monoclinic SrK2Br3Cl in C2, no. 5
functional: r²SCAN
net spin moment: 0.00 Bohr magnetons per atom

monoclinic MgSrP2O7 in P21, no. 4
functional: r2SCAN+rVV10
average volume per atom: 12.6 Å^3/atom
expt.: MgSrP2O7 (P21/c): volume 12.72 Å³/atom (293 K, diffraction)